cubic perovskite FeBaO3
functional: r2SCAN+U
G: 94.8 GPa
modulus of elasticity: 235 GPa
ν: 0.24
density: 6.44 g cm⁻³
bulk modulus −V(∂P/∂V): 149 GPa
universal elastic anisotropy index: 0.26
lab value: bulk modulus = 120 GPa (powder X-ray diffraction in a diamond-anvil cell to 50 GPa); FeBaO3 (perovskite type): density = 6.303 g/cm³ (X-ray cell volume)

Sr3Ca4Sn3N2 [Cmmm]
functional: r2SCAN meta-GGA
G: 35.2 GPa
modulus of elasticity: 83.9 GPa
ν: 0.19
density: 4.25 g cm⁻³
bulk modulus −V(∂P/∂V): 44.6 GPa
universal elastic anisotropy index: 0.27